Calculated properties

Compound & Space group & Case & Theory & Volume [Å³/atom] & experiment \\
\hline
AlGa$_3$PAs$_3$ & P3m1, trigonal & +1% biaxial strain in the (10-10) plane & r²SCAN & 22 & - \\
Au$_2$Ti & I4/mmm, tetragonal & +1.5% biaxial strain in the (110) plane & r²SCAN & 17 & unstrained Au2Ti (I4/mmm): volume = 16.74 Å³/atom (diffraction) \\
FeS$_6$F$_2$ & P$\bar{1}$, triclinic & no spin & r2SCAN+rVV10 & 17 & - \\
MgGeSe$_2$ & P4/mmm, tetragonal & - & HSE06 & 21 & - \\